First-principles data

cubic Co-Pt compound Co7Pt (space group Fm-3m, no. 225), dilute-limit Ni incorporation | r²SCAN | Ni solution energy E_sol -0.26 eV | dissolution energy of nickel at saturation -0.17 eV | ΔV_rel(Ni) -6.6 Å³
hexagonal molybdenum phosphide | r²SCAN | B0 230 GPa; vs lab value: bulk modulus = 213 GPa (WC-type hexagonal, powder, 300 K, high-pressure synchrotron XRD)